Calculated properties

According to PBEsol+SOC, Pd2USi2 [No. 139] has a density of states within about 0.4 eV of the Fermi level of 1.372 states/eV per atom, a largest spin moment on one atom of 1.606 μB and a largest orbital moment on one atom, in size of 2.333 μB. In experiments on Pd2USi2 (I4/mmm), the ordered moment is 2.2 μB (for U, give or take 0.1, at 5 K, by neutron diffraction, on a single crystal). At the PBEsol level, MoW3Ge2Si6 [No. 6] (ε_[010] = +2%, uniaxial) shows a density of states within about 0.4 eV of the Fermi level of 0.160 states/eV per atom, an energy relative to the unstrained cell of 7.119 meV/atom and a uniaxial stress, positive in tension of 8.305 GPa. According to r2SCAN, PbSi7C3Ge5 [No. 160] (under 4 GPa) has a density of states within about 0.4 eV of the Fermi level of 0.096 states/eV per atom. At the LDA level, Ni2VSi3 [No. 72] shows a density of states within about 0.4 eV of the Fermi level of 0.564 states/eV per atom. At the PBEsol level, Zn2IrSc3 [No. 139] (I4/mmm-ordered, unlike-pair fraction 67%) shows a density of states within about 0.4 eV of the Fermi level of 0.588 states/eV per atom and an energy relative to the P4/mmm order of -18.58 meV/atom. According to PBEsol, AuCu3-type Ga3Lu has a density of states within about 0.4 eV of the Fermi level of 0.375 states/eV per atom and a highest zone-centre vibration of the computed cell of 197.7 cm⁻¹. According to BLYP, PbFe2Ba3O9 [No. 164] (remark: not the ground state) has a density of states within about 0.4 eV of the Fermi level of 0.239 states/eV per atom, a spin polarisation near the Fermi level of -15.72 % and a largest spin moment on one atom of 3.071 μB. At the r2SCAN+rVV10+SOC level, AlGa3Sn4S4 [Pm] shows a density of states within about 0.4 eV of the Fermi level of 0.281 states/eV per atom. According to PBEsol, Ni3GeS4 [No. 42] has a density of states within about 0.4 eV of the Fermi level of 0.745 states/eV per atom. At the r2SCAN level, Tl3U [No. 221] shows a density of states within about 0.4 eV of the Fermi level of 0.623 states/eV per atom and a largest spin moment on one atom of 2.707 μB. As measured, Tl3U (Pm-3m) has an ordered moment of 1.6 μB (AuCu3 type, for U, neutron diffraction or Mössbauer). According to r2SCAN+rVV10, Ag2CoSc3 [No. 65] (+2.4% isotropic strain within the (001) plane) has a density of states within about 0.4 eV of the Fermi level of 0.723 states/eV per atom, an energy relative to the unstrained cell of 8.317 meV/atom and a mean in-plane stress, positive in tension of 3.077 GPa. According to PBEsol, Bi2Sn3Se6 [No. 162] (remark: doubtful: the cell's symmetry or starting geometry may have kept it from a lower structure) has a density of states within about 0.4 eV of the Fermi level of 0.150 states/eV per atom. At the PBEsol level, Ni2PtPd5Co4 [No. 1] (P1-ordered, unlike-pair fraction 35%) shows a density of states within about 0.4 eV of the Fermi level of 1.181 states/eV per atom, a spin polarisation near the Fermi level of -63.32 %, a largest spin moment on one atom of 1.943 μB and an energy relative to the P1 order with 40% unlike pairs of -0.191 meV/atom. At the PBEsol level, Ga2AlZn3Hf [No. 1] shows a density of states within about 0.4 eV of the Fermi level of 0.289 states/eV per atom and an energy relative to the C2/m order with 67% unlike pairs of 2.265 meV/atom. According to HSE06, La2Cu2O5 [Pbam] (+2.4% biaxial strain in the (001) plane) has a density of states within about 0.4 eV of the Fermi level of 0.183 states/eV per atom, an energy relative to the unstrained cell of 9.691 meV/atom and a mean in-plane stress, positive in tension of 4.870 GPa. According to TM, V3Te2Se2 [No. 12] (spin polarization neglected) has a density of states within about 0.4 eV of the Fermi level of 0.787 states/eV per atom and an energy relative to the ferromagnetic start of 110.3 meV per V atom.